Benchmark for Ti2Ga3 (P4/m)

### Lattice constant a
| source | value | notes |
|---|---|---|
| DFT (PBEsol) | 6.206 Å | calculated |
| DFT (r2SCAN) | 6.239 Å | calculated |
| measured | 6.284 Å | Ti2Ga3 type (tP10), X-ray powder diffraction |

### Volume
| source | value | notes |
|---|---|---|
| DFT (r2SCAN) | 15.48 Å³/atom | calculated |
| r²SCAN+rVV10 | 15.33 Å³/atom | calculated |
| DFT (PBEsol) | 15.19 Å³/atom | calculated |
| PET-OMat-S (machine-learned potential) | 15.86 Å³/atom | calculated |
| DFT (PBE) | 15.86 Å³/atom | calculated |
| PET-MAD-S 1.6 (machine-learned potential) | 15.54 Å³/atom | calculated |
| measured | 15.84 Å³/atom | diffraction |

### Lattice constant c
| source | value | notes |
|---|---|---|
| DFT (r2SCAN) | 3.978 Å | calculated |
| DFT (PBEsol) | 3.942 Å | calculated |
| measured | 4.01 Å | Ti2Ga3 type (tP10), X-ray powder diffraction |